r2SCAN run on Bi3In5S12 (space group C2/m) finished: rate of change of the band gap with pressure = -5.4 meV/GPa, computed slope of Eg versus the natural logarithm of volume = 0.24 eV, computed dE_g^dir/d ln V = 0.67 eV, bulk modulus = 43.7 GPa
r2SCAN run on BaWO4 (space group Cmcm) finished: rate of change of the band gap with pressure = 19.9 meV/GPa, computed slope of Eg versus the natural logarithm of volume = -1.73 eV, computed dE_g^dir/d ln V = -2.58 eV, bulk modulus = 87.1 GPa [measured: BaWO4 (scheelite, I41/a): pressure slope of the gap = 8.9 meV/GPa (direct gap), bulk modulus = 52 GPa (300 K, powder x-ray diffraction under pressure)]